Cu3Au-type Pt3V; PBEsol; DOS within ~0.2 eV of E_F 1.070 states/eV per atom; Fermi velocity averaged over the Fermi surface 2.665 10⁵ m/s; DOS spin polarization near E_F 73.10 %; largest atomic spin magnetic moment 1.377 Bohr magnetons; direction-averaged Drude plasma frequency 4.550 eV; directionally averaged resistivity–mean free path product 8.578 10⁻¹⁶ Ω m² [lab value: Pt3V (phase not stated): ordered moment = 1 μB (for V, 1.7 K, atomically ordered)]
rhombohedral FeBi2ScO6 (#146), -0.5% (0001) biaxial strain; PBE; largest atomic spin magnetic moment 3.928 Bohr magnetons; E(ε) − E(0) 0.603 meV/atom; mean in-plane stress σ_∥ (positive = tensile) -1.251 GPa
monoclinic ordered KO3I0.5Br0.5 (#8); PBEsol; bulk modulus 24 GPa
HfZrC2 (P4/mmm), +1% uniaxial strain along [001]; LDA; DOS within ~0.2 eV of E_F 0.143 states/eV per atom; E(ε) − E(0) 1.831 meV/atom; applied uniaxial stress (σ > 0 for tension) 4.895 GPa
Ta3NbS10 (P4mm); PBE; cell volume per atom 34.5 Å³ per atom
CsCl-type AlFe; PBE; DOS within ~0.2 eV of E_F 1.111 states/eV per atom; Fermi velocity averaged over the Fermi surface 3.084 10⁵ m/s; DOS spin polarization near E_F -75.17 %; largest atomic spin magnetic moment 0.749 Bohr magnetons [lab value: ordered moment = 0 μB (for Fe)]
cubic WCuO3 (#221); PBEsol (remark: without LO-TO splitting); ω_max(Γ) 676 1/cm
orthorhombic ordered ZnS0.25Se0.5Te0.25 (#25), +1% [100] uniaxial strain; HSE03; calculated minimum direct band gap 1.943 eV
monoclinic ordered In0.5Al0.5GaO3 (#8), +3.6% [100] uniaxial strain; PBEsol; calculated minimum direct band gap 2.030 eV
monoclinic ordered Hf0.5Zr0.5Sn0.5Ge0.5O4 (#6); PBEsol; a 4.711 Å; b lattice parameter 3.152 Å; unit-cell parameter c 9.441 Å; density 6.977 g cm⁻³; mean NN distance 1.997 Å; β (conventional cell) 90.70 deg
hexagonal Au2Th (#191); PBEsol (remark: without LO-TO splitting); ω_max(Γ) 146 1/cm
cubic La2O3 (Ia-3), +0.8% biaxial strain in the (111) plane; PBEsol (remark: without LO-TO splitting); ω_max(Γ) 505 1/cm [lab value: unstrained La2O3 (P-3m1): highest zone-centre phonon = 408 cm⁻¹ (single crystal, Raman spectroscopy)]